Cd$_{2}$Cu$_{3}$Ge (P4$_{1}$32) / r2SCAN meta-GGA / bulk modulus 107 GPa
B$_{9}$Mg$_{2}$V$_{4}$ (P$\bar{3}$m1) / r2SCAN meta-GGA / calculated band gap 0.0 eV
Ge$_{13}$Lu$_{3}$Ru$_{4}$ (1 1 0) surface (Pm$\bar{3}$n) / r2SCAN meta-GGA / work function 4.2 eV
monoclinic GaAlO3 (C2/m) / HSE06 hybrid DFT / calculated least direct gap 5.20 eV; vs observed: GaAlO3 (alloy, R-3c): band gap = 6.45 eV (film, XPS energy-loss onset)
NScTi (F$\bar{4}$3m) / r2SCAN meta-GGA / shear modulus 66 GPa / Young's modulus 170 GPa
Sr6Rh (Pnma), (010) surface / RPBE (remark: on (010), next to Sr) / barrier to splitting adsorbed N2 in RPBE 1.35 eV / barrier to splitting gaseous N2 in RPBE 0.60 eV / energy of N2's fragments side by side in RPBE -0.27 eV / transition-state energy for splitting N2 in RPBE 0.60 eV
In$_{2}$O$_{6}$SnZn (R3) / HSE06 hybrid DFT / calculated least direct gap 2.89 eV / calculated band gap with spin-orbit coupling 2.88 eV
C$_{16}$PSi$_{15}$ (Pm) / r²SCANh / density 3.27 g/cm³ / energy above competing phases 74 meV/atom
Cs$_{2}$CuSe$_{4}$V (Fddd) / r²SCAN+rVV10 / magnetic moment 0.0 μB per atom
C$_{3}$NaO$_{6}$Zr$_{6}$ (P$\bar{3}$1m) / r2SCAN meta-GGA / formation energy -2.4 eV per atom
Cl$_{2}$O$_{8}$Pr$_{2}$Ti$_{3}$ (Pbcn) / r2SCAN meta-GGA (remark: 4f moments left out) / magnetic moment 0.0 μB per atom
LaNiO$_{4}$Sr (0 1 0) surface (Cmcm) / the study of a molecule's splitting in DFT (r²SCAN, on a path from the gas that only a learned potential relaxed) (remark: on (010)) / barrier to splitting gaseous H2O in r2SCAN 0.00 eV
HfSb (Cmcm), (010) surface / r2SCAN meta-GGA / work function 4.2 eV
CaF$_{6}$Sn (P$\bar{3}$1c) / HSE06 hybrid DFT / calculated band gap 8.1 eV
WS (P63/m) / r²SCAN+D4 / bulk modulus 41 GPa
Li4Rh4Pd4Pt4Ge3Si3 (C2/m) / r²SCAN+rVV10 / volume 13 Å³ per atom
CeN$_{2}$Th (R$\bar{3}$m) / r2SCAN meta-GGA / density 9.80 g/cm³ / energy above competing phases 12 meV/atom / cohesive energy 6.60 eV/atom / states at Fermi level 0.59 per eV per atom
SnTiW$_{2}$ (0 0 1) surface (P4/nmm) / r2SCAN meta-GGA / work function 4.4 eV
BaCu2O4 (Imma) / G0W0@r²SCAN / calculated band gap by G0W0 2.83 eV
O$_{5}$Pd$_{2}$Sr$_{3}$ (Immm) / HSE06 with spin-orbit coupling / calculated band gap 1.5 eV
BNi$_{3}$ (3 0 1) surface (Pnma), without spin polarization / r²SCAN+rVV10 / work function 5.1 eV
Ca$_{3}$N$_{22}$ (Cmmm) / r2SCAN meta-GGA / calculated band gap 0.0 eV
As$_{2}$GaIn (Pna2$_{1}$) / r²SCAN+rVV10 / bulk modulus 67 GPa
Co2Au3Al3 (P4/mmm) / r2SCAN meta-GGA (remark: the magnetic order is undecided) / largest atomic moment 0.85 μB / magnetisation 0.14 T / size of the spin polarisation at Fermi level 12 % / lead of parallel spins over the best other order 0.0 meV per magnetic atom